Computed values

r²SCAN+rVV10 predicts that rhombohedral GeAs2Te4 (space group R3m) has a volume of 27.8 Å^3/atom.
r2SCAN meta-GGA gives triclinic BaHf7AsO16 (space group P1) a volume of 12.9 Å^3/atom.
r2SCAN meta-GGA gives Sm8HfPd7Sb16 (space group I-4m2) a volume of 24.5 Å^3/atom.
r²SCANh gives triclinic Li16Tl15Zn16AuS32 (space group P1) a volume of 21.1 Å^3/atom.
r2SCAN meta-GGA predicts that chalcopyrite InAlAs2 (space group I-42d) has a volume of 25.4 Å^3/atom.
r2SCAN meta-GGA predicts that cubic Co6AlGe (space group Fm-3m) has a volume of 11.6 Å^3/atom.
r2SCAN meta-GGA predicts that SmNi4Sn2 (space group I4/mcm) has a volume of 16.2 Å^3/atom.
r2SCAN meta-GGA predicts that hexagonal Ca2OsAl3 (space group P6_3/mmc) has a volume of 19.8 Å^3/atom.
HSE06 hybrid DFT gives Ag16Al7B8AsO32 (space group I-4) a volume of 11.1 Å^3/atom.
r2SCAN meta-GGA gives Pd4ZnSi (space group Pnma) a volume of 14.2 Å^3/atom.
r²SCAN+rVV10 predicts that monoclinic Ti(CO3)2 (space group P2_1/c) has a volume of 10.8 Å^3/atom.
r2SCAN meta-GGA gives TiNi4P2 (space group P42/mnm) a volume of 11.5 Å^3/atom.
HSE06 hybrid DFT gives RbNaTiO3 (space group C2/c) a volume of 15.0 Å^3/atom.
r2SCAN meta-GGA predicts that Ni8P3 (space group R-3c) has a volume of 10.5 Å^3/atom.
HSE06 hybrid DFT predicts that triclinic Al8TiGe7O28 (space group P1) has a volume of 11.6 Å^3/atom.
r2SCAN meta-GGA predicts that cubic AgCo2Te4 (space group Fd-3m) has a volume of 23.5 Å^3/atom.
HSE06 hybrid DFT gives tetragonal ordered ZnSe0.75S0.25 (space group I-42m) a volume of 22.3 Å^3/atom.
r²SCAN+rVV10 predicts that Na2SnBi (space group P4/mmm) has a volume of 26.6 Å^3/atom.
r²SCAN+rVV10 gives orthorhombic Tl2ErCl5 (space group Pnma) a volume of 26.7 Å^3/atom.
r²SCAN+rVV10 predicts that orthorhombic Ba2YInTe5 (space group Cmc2_1) has a volume of 36.2 Å^3/atom. In the lab, Ba2YInTe5 (Cmc21) shows a volume of 35.49 Å³/atom (153 K, diffraction).
r2SCAN meta-GGA predicts that monoclinic YIrO5 (space group C2/c) has a volume of 13.9 Å^3/atom.
r2SCAN meta-GGA predicts that cubic Sc12Co6Al (space group Im-3) has a volume of 18.9 Å^3/atom.
r2SCAN meta-GGA predicts that CuGe12Si17P2 (space group P1) (no spin) has a volume of 20.7 Å^3/atom.
r2SCAN meta-GGA predicts that monoclinic YZrNi2 (space group P2_1/m) has a volume of 18.2 Å^3/atom.